compound  space group  case  theory  theoretical band gap [eV]  experiment
cadmium metastannate (CdSnO₃)  C2/m  -  HSE06@PBE  1.86  CdSnO3 (Pnma): band gap = 3.0 eV (powder)
InGaSe2  -  sheet  DFT-PBE  1.73  -